DFT results

orthorhombic Rb2VO3 (Cmcm, No. 63) / HSE06 / calculated band gap 3.49 eV
Ta3Pd3Te14 (P21/m) / r²SCAN+rVV10 / calculated band gap 0.00 eV [observed: band gap = 0 eV (monoclinic layered, PdTe2 chains, metallic, no gap)]
BaCa2(CO3)2F2 (Cmcm) / HSE06 / calculated band gap 6.76 eV
Gd2TeO6 (P212121) / HSE06 / calculated band gap 5.10 eV
Ag2CdSnS4 (I-4) / HSE06 / calculated band gap 1.54 eV
Hf2TiO6 (Pbcn) / HSE06 / calculated band gap 5.18 eV
tetragonal bismuth antimonate (I4_1/a, No. 88) / G0W0 with spin-orbit coupling / calculated band gap 3.84 eV
monoclinic BaSe2S (P2_1, No. 4) / DD-r²SCANH with spin-orbit coupling / calculated band gap 2.34 eV